Q: What does r²SCAN+rVV10 give for CS2 in P42/mnm?
A: The average volume per atom is 26.2 Å3/atom.

Task: estimate the hybrid DFT (HSE06) result for Ti<sub>3</sub>HfO in Pm-3m.
Answer: average volume per atom 15.0 Å3/atom

Q: What does rVV10 give for C18H14O2Se2 in P-1 (+1.5% biaxial strain in the (001) plane)?
A: The average volume per atom is 10.8 Å3/atom.

Task: estimate the rev-vdW-DF2 result for B<sub>2</sub>PN in Cmm2 (Pmm2 order with 67% unlike pairs).
Answer: average volume per atom 12.7 Å3/atom

Q: What does PET-MAD-S 1.6 (machine-learned potential) give for chalcopyrite MgSiP2 in I-42d?
A: The average volume per atom is 21.0 Å3/atom.
In the lab, it shows a volume of 20.65 Å³/atom (diffraction).

Task: estimate the MACE-MPA-0 (machine-learned potential) result for Pb2Sn2SeS3 in Cmmm (-0.5% uniaxial strain along [001]).
Answer: average volume per atom 26.9 Å3/atom

Q: What does DFT-LDA give for full-Heusler MnCo<sub>2</sub>Si (+1% biaxial strain in the (111) plane)?
A: The average volume per atom is 10.6 Å3/atom.
Experimentally, unstrained MnCo2Si (Fm-3m) has a volume of 11.09 Å³/atom (diffraction).

Q: What does PET-OMat-S+D3(BJ) (machine-learned potential) give for double perovskite LiLa<sub>2</sub>RuO<sub>6</sub> (-1% uniaxial strain along [100])?
A: The average volume per atom is 12.2 Å3/atom.
In the lab, unstrained LiLa2RuO6 (P21/c) shows a volume of 12.20 Å³/atom (diffraction).

Task: estimate the HISS result for Sr6IrO in P-31m.
Answer: average volume per atom 40.5 Å3/atom

Q: What does DFT (PBEsol) give for Mg<sub>4</sub>Cd<sub>4</sub>S<sub>7</sub>Se in P3m1?
A: The average volume per atom is 24.1 Å3/atom.

Q: What does DFT-LDA give for alpha-Ga2O3 in R-3c?
A: The average volume per atom is 9.6 Å3/atom.
When Ga2O3 (C2/m) is measured, the volume is 10.44 Å³/atom (273 K, diffraction).

Task: estimate the AM05+U result for ordered Ba<sub>0.25</sub>Sr<sub>0.75</sub>O in Pm-3m.
Answer: average volume per atom 18.1 Å3/atom

Task: estimate the DFT (PBEsol) result for Ta<sub>2</sub>MnIn in P4/mmm.
Answer: average volume per atom 16.6 Å3/atom

Task: estimate the DFT (PBEsol) result for MgCdHg2Se4 in P3m1.
Answer: average volume per atom 28.1 Å3/atom

Q: What does DFT (r2SCAN) give for TaGeNi<sub>12</sub>Ga<sub>2</sub> in I4/mmm (-4.5% biaxial strain in the (001) plane)?
A: The average volume per atom is 10.9 Å3/atom.

Task: estimate the DFT (PBEsol) result for V<sub>3</sub>Ni in Pm-3n (-1% uniaxial strain along [111]).
Answer: average volume per atom 12.2 Å3/atom

Q: What does DFT-LDA give for MoP in P6<sub>3</sub>/mmc?
A: The average volume per atom is 13.9 Å3/atom.
In experiments on MoP (P-6m2), the volume is 14.35 Å³/atom (diffraction).

Task: estimate the DFT (PBEsol) result for AlWN<sub>3</sub> in Pmc2<sub>1</sub>.
Answer: average volume per atom 12.4 Å3/atom

Q: What does DFT (r2SCAN) give for Co<sub>2</sub>NiCu<sub>2</sub>Al<sub>5</sub> in Cm?
A: The average volume per atom is 13.0 Å3/atom.

Q: What does vdW-DF-C09 give for VCdI<sub>4</sub> in C2/m?
A: The average volume per atom is 33.1 Å3/atom.

Q: What does SevenNet-0 (machine-learned potential) give for MgGeO<sub>3</sub> in R3 (R3 order with 88% unlike pairs)?
A: The average volume per atom is 9.9 Å3/atom.
In the lab, MgGeO3 (C2/c) shows a volume of 10.88 Å³/atom (293 K, diffraction).

Q: What does AM05 give for NbOF<sub>2</sub> in P4/mmm?
A: The average volume per atom is 15.9 Å3/atom.

Task: estimate the BEEF-vdW result for Sr<sub>3</sub>GeS in Pm-3m.
Answer: average volume per atom 36.2 Å3/atom

Q: What does DFT (PBEsol) give for PtLi<sub>7</sub> in Fm-3m (+3% biaxial strain in the (001) plane)?
A: The average volume per atom is 15.3 Å3/atom.

Task: estimate the DFT (r2SCAN) result for Mg<sub>3</sub>La<sub>3</sub>Pt<sub>2</sub>Li in P-62m.
Answer: average volume per atom 24.5 Å3/atom

Task: estimate the DFT (r2SCAN) result for Zr<sub>2</sub>TiCu<sub>3</sub> in P4/mmm.
Answer: average volume per atom 16.3 Å3/atom

Q: What does DFT (PBEsol) give for Hf<sub>2</sub>Ta<sub>5</sub> in I4/mmm?
A: The average volume per atom is 18.7 Å3/atom.

Task: estimate the DFT (r2SCAN) result for Sr<sub>2</sub>Pt<sub>3</sub>AuGa<sub>4</sub> in P-4m2 (-1% biaxial strain in the (001) plane).
Answer: average volume per atom 20.1 Å3/atom

Q: What does DFT (PBEsol) give for Fe<sub>6</sub>PtPdNi<sub>2</sub> in P4mm?
A: The average volume per atom is 12.0 Å3/atom.

Task: estimate the PET-OMAD-S (machine-learned potential) result for Nb3Se in Pm-3n.
Answer: average volume per atom 16.6 Å3/atom

Q: What does r²SCAN+D3(BJ) give for C<sub>8</sub>H<sub>18</sub>P<sub>2</sub>O<sub>4</sub> in C2/m?
A: The average volume per atom is 9.9 Å3/atom.

Q: What does DFT (PBEsol) give for Na<sub>3</sub>ReO<sub>4</sub> in Imm2?
A: The average volume per atom is 15.7 Å3/atom.